First-principles data

orthorhombic Cs2UO4 [No. 65], +1% [100] uniaxial strain by HSE06 → calculated minimum direct band gap 4.023 eV, energy relative to the unstrained structure 0.176 meV/atom, σ_uniaxial (tensile > 0) 0.173 GPa
monoclinic In2NbVO8 [No. 3] by LDA → calculated minimum direct band gap 2.209 eV
trigonal La2InGaC2O2 [No. 156] by PBEsol → calculated minimum direct band gap 1.463 eV
tetragonal Ag2ZnSiS4 [No. 82], (001) plane strained biaxially by -3% by r2SCANh → calculated minimum direct band gap 2.947 eV; vs lab value: unstrained Ag2ZnSiS4 (Pc): optical gap = 3.28 eV (at an unstated temperature, by diffuse reflectance spectroscopy)
BaAl2O4 [P6322] by r2SCAN → calculated minimum direct band gap 4.689 eV; vs lab value: BaAl2O4 (P63): band gap = 5.8 eV (approximate)
monoclinic TeAsI [No. 11], +2.4% biaxial strain in (100), no Poisson relaxation by LDA → calculated minimum direct band gap 0.913 eV
AuH4WNTe4 [I-4] by TPSSh → calculated minimum direct band gap 1.337 eV
orthorhombic ordered MgSb0.5As1.5 [No. 36] by HSE06 → calculated minimum direct band gap 1.337 eV
rhombohedral HgMg3S3Te [No. 160] by B3PW91 → calculated minimum direct band gap 1.357 eV
Cs2Mg2KTlTe4 [Cm], +1.5% shear strain between [100] and [010] by HSE06 → calculated minimum direct band gap 2.546 eV, direction-averaged hole mass m_h (harmonic mean) 0.742 m_e, energy relative to the unstrained structure 0.343 meV/atom, shear stress component 0.173 GPa
monoclinic ordered GeTe0.5S1.5 [No. 5], +1% [010] uniaxial strain by r2SCAN → calculated minimum direct band gap 2.052 eV
trigonal YTaN2O [No. 154] by PBEsol → calculated minimum direct band gap 1.669 eV; vs lab value: YTaN2O (alloy, Pnma): band gap = 2.1 eV (diffuse reflectance)
Cd6S2Se3Te [Cm], -1.6% biaxial strain in the (001) plane by HSE06 → calculated minimum direct band gap 1.196 eV, energy relative to the unstrained structure 2.959 meV/atom, mean in-plane stress (negative in compression) -1.040 GPa
Li2SnF6 [P312] by HSE06 → calculated minimum direct band gap 7.622 eV
tetragonal ZnZrO3 [No. 140] by HSE06 → calculated minimum direct band gap 2.092 eV
monoclinic In3Al2PSb4 [No. 8], +1.5% [010]/[001] shear strain by DD-RSH-CAM → calculated minimum direct band gap 0.776 eV
Ge4Zn2O4Br3Cl [P1], at 8 GPa by GW (G0W0@HSE06) → calculated minimum direct band gap 3.349 eV
monoclinic IrInS4 [No. 10] by vdW-DF-cx → calculated minimum direct band gap 0.876 eV
tetragonal Cd3Hg2S3Te2 [No. 119] by r2SCAN → calculated minimum direct band gap 0.250 eV
orthorhombic ordered Sn0.5Si0.5N [No. 46], under 5 GPa by B1WC → calculated minimum direct band gap 2.245 eV
H8NC3Cl [P21/c], +2.4% uniaxial strain along [010] by DD-RSH-CAM → calculated minimum direct band gap 9.484 eV
cubic KYbBr3 [No. 221], (111) plane strained biaxially by -0.75% by HSE06 (remark: 4f levels left out) → calculated minimum direct band gap 5.351 eV, direction-averaged hole mass m_h (harmonic mean) 1.321 m_e, energy relative to the unstrained structure 0.394 meV/atom, mean in-plane stress (negative in compression) -0.229 GPa
rhombohedral Cs4CdAs2 [No. 166] by HISS → calculated minimum direct band gap 1.588 eV, direction-averaged hole mass m_h (harmonic mean) 1.299 m_e
Ba2CaB2O6 [R-3m] by TPSS → calculated minimum direct band gap 4.602 eV
monoclinic Cu3POSe3 [No. 8] by HSE06 → calculated minimum direct band gap 1.560 eV
Ge2H8N2 [P21/c] by HSE06+D3 → calculated minimum direct band gap 4.176 eV
orthorhombic AlVO4 [No. 63] by GW (G0W0@r2SCAN) → calculated minimum direct band gap 5.489 eV
coesite (SiO2) [C2/c], +2% biaxial strain in the (100) plane by evGW0@r2SCAN → calculated minimum direct band gap 9.099 eV, median optical transition energy 17.21 eV; vs lab value: unstrained SiO2 (P42/mnm): optical gap = 8.75 eV (single crystal, 290 K, optical absorption threshold)
hexagonal BaNiO3 [No. 186], (0001) plane strained biaxially by +0.75% by DSH → calculated minimum direct band gap 4.030 eV
orthorhombic In2O2ClBr [No. 25], with the lattice vectors of Tl2O2ClBr by GW (G0W0@HSE06) → calculated minimum direct band gap 4.693 eV
triclinic C10H8N2S [No. 2] by LDA → calculated minimum direct band gap 3.024 eV
orthorhombic BaLuAgS3 [No. 63], (001) plane strained biaxially by +1% by v2-sregTM → calculated minimum direct band gap 1.917 eV